Simulation summary

| Formula | Symmetry | System | Method | Remark | Result | measured |
|---|---|---|---|---|---|---|
| NbZr$_{2}$Hf$_{2}$S$_{10}$ | #156 | - | HSE06+D3(BJ) | - | density of states within about 0.4 eV of the Fermi level 0.127 states/eV per atom | - |
| BaYPdNiO5 | P4mm | at 7.5 GPa | DFT-PBEsol | - | density of states within about 0.2 eV of the Fermi level 0.261 states/eV per atom | - |
| AlKSiO$_{4}$ | #82 | - | mBEEF | - | onset of strong absorption (10 per μm) 7.337 eV; reflectance at 589 nm 4.026 %; refractive index at 589 nm 1.502; extinction coefficient at 589 nm 0.000; refractive index at 193 nm 1.681; extinction coefficient at 193 nm 0.004 | AlKSiO4 (kalsilite, P63): refractive index 1.54 (at 589 nm, anisotropic crystal) |
| V2AgO6 | P-1 | - | DFT-PBEsol | - | formation energy -1.87 eV per atom | - |
| Ba2CoMoO6 | Fm-3m | - | DFT-r2SCAN | - | density of states within about 0.2 eV of the Fermi level 0.465 states/eV per atom; spin polarisation near the Fermi level -100 %; largest spin moment on one atom 2.713 μB | ordered moment 2 μB (for Co, 4 K, neutron diffraction) |
| Sn$_{2}$Y | #63 | (001) in-plane biaxial strain of +2.4%, no out-of-plane cell relaxation | DFT-r2SCAN | - | density of states within about 0.2 eV of the Fermi level 0.450 states/eV per atom; energy relative to the unstrained cell 12.17 meV/atom; mean in-plane stress, positive in tension 2.927 GPa | - |
| ordered Cd$_{0.6}$Zn$_{0.4}$Se | #44 | - | DFT-PBEsol | - | theoretical smallest direct gap 0.638 eV | Cd0.6Zn0.4Se (alloy, hexagonal wurtzite, P63mc): band gap 2.2 eV (film, 300 K, optical transmission) |
| Mo$_{2}$TiS$_{8}$ | #164 | at 1 gigapascals | r2SCAN+D3(BJ) | - | lattice constant a 7.044 Å; lattice constant c 5.781 Å; density 3.317 g/cm³; mean distance to the nearest neighbour 2.186 Å; shortest distance from Ti to its first shell of neighbours 2.387 Å; longest distance from Ti to its first shell of neighbours 2.387 Å | - |
| GaBi$_{2}$S$_{4}$I | #12 | - | DFT-PBEsol | - | volume 25.9 Å³ per atom | - |
| CdSnZn2O4 | Imm2 | - | r2SCAN+D3(BJ) | - | theoretical band gap 0.91 eV | - |
| Ni$_{3}$YSi$_{2}$ | #191 | - | DFT-HSE06 | - | density of states within about 0.2 eV of the Fermi level 0.469 states/eV per atom | - |
| Pt$_{5}$Yb | #8 | biaxially strained by +2% in the (001) plane | DFT-PBEsol | - | longest distance from Pt to its first shell of neighbours 3.353 Å; strain normal to the (001) plane -1.770 % | - |
| PdCoTi$_{4}$ | #123 | - | MACE-MPA-0 (machine-learned potential) | - | bulk modulus 158 GPa | - |
| Ni$_{9}$FeTi$_{2}$ | #123 | - | DFT-PBEsol | - | bulk modulus 218 GPa | - |
| Ga$_{2}$NiCo$_{2}$PtFe$_{2}$ | #115 | - | SevenNet-l3i5 (machine-learned potential) | without LO-TO splitting | highest zone-center phonon frequency 238 cm⁻¹ | - |
| MnTe | P63/mmc | -1% biaxial strain in the (0001) plane | DFT-PBEsol | doubtful | lattice constant c 6.292 Å | unstrained MnTe (NiAs type, P63/mmc): a = 4.13, c = 6.73 Å |